First-principles data

C16H10CuF6N2O2 (space group P-1) / r²SCAN+rVV10 / atomic volume: 9.9 Å³ per atom
BaV13O18 (space group P1) / r²SCAN+U / atomic volume: 10.8 Å³ per atom [experiment: BaV13O18 (R-3): volume 10.09 Å³/atom (diffraction)]
Cs2CuBr3Cl (space group Immm) / r²SCAN+rVV10 / atomic volume: 32.8 Å³ per atom
hexagonal Ta4InSiC2 (space group P-6m2, #187) / r²SCAN / atomic volume: 14.6 Å³ per atom
ZrPdGe (space group P21/m) / r²SCAN / atomic volume: 17.1 Å³ per atom
Na8ZrSi6O18 (space group R-3m) / r²SCAN / atomic volume: 12.2 Å³ per atom
CeUN<sub>2</sub>H (space group P4/nmm, no. 129) / r²SCAN / atomic volume: 13.7 Å³ per atom
Fe<sub>4</sub>OF<sub>7</sub> (space group Cc, no. 9) / r²SCAN+U / atomic volume: 11.9 Å³ per atom
TiTa<sub>2</sub>Nb<sub>3</sub> (space group C2/m, no. 12) / r²SCAN / atomic volume: 17.8 Å³ per atom
CeAgMnF<sub>6</sub> (space group P-31c, no. 163) / r²SCAN+U / atomic volume: 15.8 Å³ per atom
CsPd(SO4)2 (space group C2/m) / r²SCAN / atomic volume: 15.8 Å³ per atom
Pd<sub>2</sub>Pt<sub>3</sub>In<sub>2</sub> (space group C2/m, no. 12) / r²SCAN / atomic volume: 16.4 Å³ per atom
LaAuZn<sub>2</sub> (space group F-43m, no. 216) / r²SCAN / atomic volume: 21.1 Å³ per atom
Ta<sub>14</sub>Ni (space group P4<sub>2</sub>/mnm, no. 136) / r²SCAN / atomic volume: 17.9 Å³ per atom
UOs<sub>2</sub>Si<sub>2</sub> (space group I4/mmm, no. 139) / r²SCAN / atomic volume: 16.7 Å³ per atom
Ti<sub>5</sub>MoGa<sub>2</sub> (space group P-4m2, no. 115) / r²SCAN / atomic volume: 15.9 Å³ per atom